## B8 BaO, ε$_{biax}$ = -3% in the (11$\bar{2}$0) plane, all other strains zero
DFT-PBEsol results
remark: without LO-TO splitting
highest-frequency Γ mode without LO–TO splitting: 458 cm⁻¹
experiment: unstrained BaO (Fm-3m): highest zone-centre phonon = 146 cm⁻¹ (infrared TO mode)

## Hg3SSeTe (Imm2)
DFT (r2SCAN) results
remark: without LO-TO splitting
highest-frequency Γ mode without LO–TO splitting: 216 cm⁻¹

## Ga$_4$P$_2$AsSb (P3m1)
PET-OMat-S (machine-learned potential) results
remark: without LO-TO splitting
highest-frequency Γ mode without LO–TO splitting: 342 cm⁻¹

## Lu2ScInN4 (P4/mmm)
DFT-PBEsol results
remark: without LO-TO splitting
highest-frequency Γ mode without LO–TO splitting: 497 cm⁻¹

## RbIF$_2$ (P6$_3$/mmc)
hybrid DFT (HSE06) results
remark: without LO-TO splitting
highest-frequency Γ mode without LO–TO splitting: 474 cm⁻¹

## LiCuSc$_2$S$_4$ (I$\bar{4}$2m), lattice fixed to that of LiCuSc$_2$Se$_4$
SevenNet-0 (machine-learned potential) results
remark: without LO-TO splitting
highest-frequency Γ mode without LO–TO splitting: 288 cm⁻¹

## Ba$_2$ZrSnO$_6$ (Fm$\bar{3}$m), 1.5 GPa
DFT (r2SCAN) results
remark: without LO-TO splitting
highest-frequency Γ mode without LO–TO splitting: 787 cm⁻¹

## Zr$_2$TaCN (C2)
MACE-MPA-0 (machine-learned potential) results
remark: without LO-TO splitting
highest-frequency Γ mode without LO–TO splitting: 552 cm⁻¹

## La$_2$PtPdP$_2$ (P$\bar{6}$m2)
DFT (r2SCAN) results
remark: without LO-TO splitting
highest-frequency Γ mode without LO–TO splitting: 273 cm⁻¹

## CaHg2Cd2S5 (Imm2)
DFT (r2SCAN) results
remark: without LO-TO splitting
highest-frequency Γ mode without LO–TO splitting: 323 cm⁻¹

## GaAl$_2$P$_2$As (I$\bar{4}$m2), +4.5% strain applied along the [110] axis
DFT-PBEsol results
remark: without LO-TO splitting
highest-frequency Γ mode without LO–TO splitting: 424 cm⁻¹

## FeSi-type RuSi, +1% strain applied along the [110] axis
SOGGA11 results
remark: without LO-TO splitting
highest-frequency Γ mode without LO–TO splitting: 437 cm⁻¹

## zinc-blende MgSe (F-43m), at 0.5 GPa
DFT (r2SCAN) results
remark: without LO-TO splitting
highest-frequency Γ mode without LO–TO splitting: 278 cm⁻¹

## InGaAsP (P-4m2)
PET-OMat-S (machine-learned potential) results
remark: without LO-TO splitting
highest-frequency Γ mode without LO–TO splitting: 326 cm⁻¹

## CdAs$_2$ (I4$_1$22), -2.25% strain applied along the [110] axis
DFT-PBEsol results
remark: without LO-TO splitting
highest-frequency Γ mode without LO–TO splitting: 253 cm⁻¹

## Be2Mg3Se5 (R3m)
hybrid DFT (HSE06) results
remark: without LO-TO splitting
highest-frequency Γ mode without LO–TO splitting: 554 cm⁻¹